Compound	Symmetry	Method	Estimated energy of Ce³⁺'s 5d-4f emission [eV]
ordered LiSrGa0.75Al0.25N2	#1	an estimate of Ce³⁺'s light (r²SCAN+U ΔSCF and a learned potential's force constants, scaled to measurement)	1.84
Sr3Mg4ON4	#12	an estimate of Ce³⁺'s light (r²SCAN+U ΔSCF and a learned potential's force constants, scaled to measurement)	1.83
tetragonal SrHfO3	I4/mcm	an estimate of Ce³⁺'s light (r²SCAN+U ΔSCF and a learned potential's force constants, scaled to measurement)	3.63
Sr6YAl(BO3)6	#148	an estimate of Ce³⁺'s light (r²SCAN+U ΔSCF and a learned potential's force constants, scaled to measurement)	3.40